Calculated properties

Task: estimate the DFT-PBEsol result for a (101) film of Ag-Cu compound Ag2Cu3 (thickness of about 8 Å, with substitution of the outermost Ag by In).
Answer: work function φ 4.2 eV

Q: What does BLYP give for the strontium vanadium zinc fluoride SrVZnF6 [#149]?
A: The theoretical largest energy gap near the Fermi level is 0.653 eV and the theoretical ε(lowest unoccupied) − ε(highest occupied) is 0.653 eV.

Task: estimate the PET-OMat-S (machine-learned potential) result for a bismuth atom occupying an arsenic lattice site in ordered ScAs0.5Sb0.5 [#123] (1/8 substitution).
Answer: substitution energy 1.1 eV

Experimentally, In2Si2O7 (C2/m) has a volume of 11.89 Å³/atom (300 K, diffraction).
Q: What does DFT-r2SCAN give for thortveitite-type indium pyrosilicate?
A: The cell volume per atom is 12 A^3/atom.

Measurements on SiO2 (amorphous) find an ionisation energy of 9.4 eV.
Task: estimate the r2SCAN+rVV10 result for the (0001) surface of alpha-quartz silicon(IV) oxide [#154] (7.3 Å thick film).
Answer: ionization energy 8.8 eV

Q: What does DFT-HSE06 give for a phosphorus atom occupying an antimony lattice site (site 2 of 4) in Al4CdSb4S [#8] (1/12 substitution)?
A: The theoretical largest energy gap near the Fermi level is 1.404 eV and the theoretical ε(lowest unoccupied) − ε(highest occupied) is 1.404 eV.

Task: estimate the DFT-PBEsol result for the (11-20) surface of ytterbium platinum boride YbPt2B [#180] (6.2 Å thick film).
Answer: work function φ 4.0 eV

Task: estimate the DFT (LDA) result for the (110) surface of silver tin telluride Ag2SnTe3 [#36] (13.5 Å thick film).
Answer: CBM depth below vacuum 4.6 eV

Task: estimate the DFT-PBEsol result for the (010) surface of SrCF [#12] (6.1 Å thick film).
Answer: theoretical bandgap 3.3 eV

Task: estimate the DFT-r2SCAN result for Au4Ag2Li2Cd [C2/m].
Answer: cell volume per atom 17 A^3/atom

Q: What does DFT-HSE06 give for the Ti-Pt-Zn compound Ti4Pt5Zn [#123] (remark: doubtful: it includes the strain energy of another functional's geometry)?
A: The formation enthalpy is -1.0 eV atom⁻¹.

Q: What does DFT-r2SCAN give for a neutral Pt vacancy in NbCo4Pt [F-43m] (24-atom cell)?
A: The electronic density of states near the Fermi level (within about 0.4 eV) is 0.890 states/eV per atom, the spin polarization near EF is -54.22 %, the net magnetic moment of the simulation cell (spin only) is 24.23 μB and the highest spin moment of any atom is 1.819 μB.

Task: estimate the DFT-PBEsol result for Cd2Cs2OSe2 [#2].
Answer: cell volume per atom 29 A^3/atom

Q: What does HISS give for the (100) surface of In3Ga2As2Sb3 [I-4m2] (6.6 Å film)?
A: The ionization energy is 5.0 eV.

Task: estimate the DFT-HSE06 result for the (110) surface of Sc-Pt-In compound ScPt2In [#123] (17.0 Å thick film).
Answer: work function φ 4.3 eV

Task: estimate the DFT-r2SCAN result for a boron atom occupying a germanium lattice site (site 1 of 3) in CaGe2O5 [#2] (1/8 substitution).
Answer: net magnetic moment of the simulation cell (spin only) 1 μB and highest spin moment of any atom 0.514 μB

Task: estimate the DFT-PBEsol result for a scandium atom occupying a calcium lattice site in calcium zinc hafnium nitride CaZnHf2N4 [#63] (1/4 substitution).
Answer: substitution energy -0.3 eV

In experiments on V2O5 (Pmmn), the electron affinity is 6.46 eV.
Q: What does DFT-HSE06 give for the (100) surface of alpha-divanadium pentoxide (5.3 Å thick film)?
A: The CBM depth below vacuum is 5.3 eV.

Q: What does DFT-HSE06 give for the manganese rhenium cadmium germanide Mn2ReCdGe2 [#66]?
A: The cell volume per atom is 19 A^3/atom.

Task: estimate the DFT-r2SCAN result for the Co-Ag-Cu compound CoAgCu2 [#160].
Answer: cell volume per atom 13 A^3/atom

Task: estimate the r2SCAN+rVV10 result for the Ti-W-Ru-Co compound TiWRu3Co3 [#99].
Answer: electronic density of states near the Fermi level (within about 0.4 eV) 1.029 states/eV per atom

Q: What does DFT-PBEsol give for the (110) surface of Fe-Co-Pd compound FeCoPd4 [#123] (7.6 Å thick film)?
A: The surface formation energy is 2.1 J m⁻².

Task: estimate the SevenNet-l3i5 (machine-learned potential) result for the (110) surface of L21 GaNi2Ta (10.4 Å thick film).
Answer: surface formation energy 1.5 J m⁻²

Task: estimate the DFT-HSE06 result for a tellurium atom occupying a germanium lattice site in Zr3GeO8 [#121] (1/4 substitution).
Answer: theoretical largest energy gap near the Fermi level 3.595 eV and theoretical ε(lowest unoccupied) − ε(highest occupied) 3.595 eV

Task: estimate the PET-OMat-S (machine-learned potential) result for a copper atom occupying a magnesium lattice site (site 1 of 3) in magnesium gallium tin oxide Mg3Ga2SnO8 [#8] (1/6 substitution).
Answer: substitution energy 5.0 eV

As measured, TiS2 (C6 (CdI2 type), P-3m1) has an optical gap of 0.7 eV (298 K, near-stoichiometric, slightly Ti-rich).
Q: What does DD-r2SCANH give for titanium disulphide [#87]?
A: The theoretical largest energy gap near the Fermi level is 0.898 eV and the theoretical ε(lowest unoccupied) − ε(highest occupied) is 0.898 eV.

Task: estimate the DFT-HSE06 result for a neutral Hf-on-Ta antisite in HfTa2Nb2C5 [C2/m] (30-atom cell).
Answer: electronic density of states near the Fermi level (within about 0.4 eV) 0.251 states/eV per atom

Task: estimate the rVV10 result for neutral tellurium on the tungsten site in tungsten titanium molybdenum telluride W2TiMoTe8 [#1] (24-atom cell, chemical potentials of the pure elements).
Answer: ΔEf 2.1 eV

Q: What does vdW-DF3-opt2 give for the (0001) surface of yttrium palladium boride Y2Pd6B [#166] (18.5 Å thick film)?
A: The work function φ is 4.5 eV.

Task: estimate the PET-OMAD-S (machine-learned potential) result for the vanadium gallium lead silicide V8Ga2PbSi [#139].
Answer: VRH shear modulus G 61.57 GPa, modulus of elasticity (Hill average) 163.7 GPa, highest Γ-point phonon frequency of the simulation cell 320.6 1/cm, polycrystalline Poisson's ratio ν (Hill average) 0.329, vL (polycrystal) 5.593 km/s and transverse sound velocity vt of the polycrystalline aggregate 2.823 km/s

Q: What does DFT-r2SCAN give for ordered Sr0.75Ca0.25S [#123]?
A: The cell volume per atom is 27 A^3/atom.

Task: estimate the DFT-HSE06 result for Hf4Cu4Ge2Si2BiSb3 [#42] (remark: doubtful: it includes the strain energy of another functional's geometry).
Answer: formation enthalpy -0.3 eV atom⁻¹